r2SCAN gives BaTaNbO$_6$ [Cm, No. 8] a mass density of 5.968 g/cm3, an average nearest-neighbor distance of 1.961 Å, a cell length a of 9.924 Å, a lattice parameter b of 3.905 Å, a lattice parameter c of 7.861 Å and a lattice parameter β (conventional cell) of 112.1 degrees.
PBEsol predicts that AgRhS$_2$ [P3m1, No. 156] has a ΔE relative to R-3m of 66.60 meV/atom and a reciprocal of the direction-averaged inverse hole effective mass of 0.917 m0.
LDA (VWN) gives AuZn [P4/nmm, No. 129] a DOS within ~0.4 eV of E$_F$ of 0.322 states/eV per atom.
PBEsol gives K$_2$FeGeTe$_4$ [I-42m, No. 121] (+1% uniaxial strain parallel to [001]) (remark: without LO-TO splitting) a highest-frequency Γ mode without LO–TO splitting of 241 cm-1.
HSEsol gives V$_{10}$CoNi [C2/m, No. 12] a mean atomic volume of 12 Å³ per atom.
AM05 predicts that Ti$_4$Pt$_4$In$_2$BiSb [I-4, No. 82] has a mean atomic volume of 20 Å³ per atom.
r2SCAN predicts that ordered HgS$_{0.4}$Te$_{0.6}$ [R3m, No. 160] has a mass density of 7.616 g/cm3, an average nearest-neighbor distance of 2.676 Å, a cell length a of 4.470 Å, a lattice parameter c of 54.81 Å and an average distance from the Hg site to its 4 nearest neighbors of 2.743 Å.
PBEsol+U predicts that Zn$_6$TiO$_8$ [Fm-3m, No. 225] has an elastic stiffness coefficient c$_{44}$ of 75.30 GPa, a Poisson's ratio (Voigt–Reuss–Hill average) of 0.325, a longitudinal wave speed c$_L$ in a polycrystal of 6.333 km s⁻¹, a shear sound speed (polycrystalline) of 3.227 km s⁻¹ and a Θ$_D$ (elastic) of 493.7 K.
HSE06 predicts that MgGaAlS$_3$Te [P1, No. 1] has a Γ-point frequency of the computational cell's topmost phonon branch of 438.1 cm-1.
vdW-DF3-opt2 gives Rb$_2$NaIrCl$_6$ [Fm-3m, No. 225] a Poisson's ratio (Voigt–Reuss–Hill average) of 0.275, a longitudinal wave speed c$_L$ in a polycrystal of 3.502 km s⁻¹, a shear sound speed (polycrystalline) of 1.952 km s⁻¹ and a Θ$_D$ (elastic) of 219.8 K.
MACE-MPA-0 (machine-learned potential) gives TiIr [Cmcm, No. 63] a Θ$_D$ (elastic) of 335.7 K.
HSE06 predicts that ordered Sn$_{0.125}$Ge$_{0.25}$Si$_{0.625}$ [P-42m, No. 111] has a computed electronic band gap of 0.7 eV.
r2SCAN gives ordered GeAl$_{0.5}$Ga$_{1.5}$O$_4$ [P1, No. 1] an average high-frequency dielectric constant of 3.419 and a long-wavelength refractive index n$_∞$ averaged over polarisation directions of 1.849.
HSE06 gives ordered In$_{0.25}$Ga$_{0.75}$As$_{0.25}$Sb$_{0.75}$ [R3m, No. 160] (biaxial ε$_∥$ = -4.5%, (0001) plane) a mean atomic volume of 27 Å³ per atom.
MACE-MPA-0 (machine-learned potential) gives Ag$_2$GeCdCl$_6$ [R3, No. 146] a bulk modulus K of 37 GPa.
PBEsol gives InGa$_3$N$_3$As [P3m1, No. 156] a lowest optical phonon frequency at Γ (imaginary shown as negative) of 54.14 cm-1.
HISS gives MgPb2SnS4 [P2/m] a computed electronic band gap of 0.2 eV.
HSE06 predicts that CaAgCdSi2 [I-4m2] has a formation energy per atom of -0.2 eV/atom.
r2SCAN+rVV10 gives Ti$_2$Co [I4/mmm, No. 139] a net magnetization of 0.2 Bohr magnetons per atom.
HSE06+D3 gives As$_2$SSe$_2$ [R-3m, No. 166] a computed smallest direct gap of 0.961 eV.
PBEsol gives MgLaNS [R3m, No. 160] a computed electronic band gap of 2.1 eV.
HSE06 predicts that RbLaS2 [R-3m, #166] has a computed smallest direct gap of 3.757 eV.
r2SCAN gives Rh$_3$Al$_5$ [Cmm2, No. 35] a formation energy per atom of -0.7 eV/atom.
r2SCAN predicts that VW$_3$ [Immm, No. 71] has a bulk resistivity at room temperature of 4 μΩ·cm.
AM05 gives wurtzite MgTe [P6$_3$mc, No. 186] a mean atomic volume of 34 Å³ per atom. As measured, MgTe (P63mc) has a volume of 33.00 Å³/atom (diffraction).
r2SCAN predicts that VIr$_2$Zn [P4/mmm, No. 123] ((001) in-plane biaxial strain of +2%, no out-of-plane cell relaxation) has a DOS within ~0.2 eV of E$_F$ of 0.747 states/eV per atom, a mean Fermi velocity ⟨v$_F$⟩ of 4.750 10⁵ m/s, a strain energy of 18.26 meV/atom and an average in-plane stress (σ$_{xx}$ + σ$_{yy}$)/2 (tensile > 0) of 10.27 GPa.
PBEsol gives Cu$_2$AgAl$_3$ [P4/mmm, No. 123] a DOS within ~0.2 eV of E$_F$ of 0.346 states/eV per atom, an elastic stiffness coefficient c$_{11}$ of 124.5 GPa, an elastic stiffness coefficient c$_{12}$ of 115.4 GPa, an elastic stiffness coefficient c$_{13}$ of 113.5 GPa, an elastic stiffness coefficient c$_{33}$ of 101.4 GPa and an elastic stiffness coefficient c$_{44}$ of -0.60 GPa.
WC predicts that CaPtPb2O6 [Cmmm] (remark: doubtful: it includes the strain energy of another functional's geometry) has a formation energy per atom of -1.3 eV/atom.
PBEsol gives Mo$_4$SiC$_2$P [P-6m2, No. 187] a bulk modulus K of 242 GPa.
PBEsol gives InSn [P4/mmm] a mean atomic volume of 26 Å³ per atom.
PET-OMat-S (machine-learned potential) gives LaCuP$_2$ [I-4m2, No. 119] a mean atomic volume of 19 Å³ per atom.
HSE06+D3 predicts that H$_2$P$_2$ZrO$_6$ [P-3m1, No. 164] has a cell length a of 5.443 Å, a mass density of 2.946 g/cm3 and an average nearest-neighbor distance of 1.520 Å. As measured, it has a = 5.418, c = 5.579 Å (diffraction).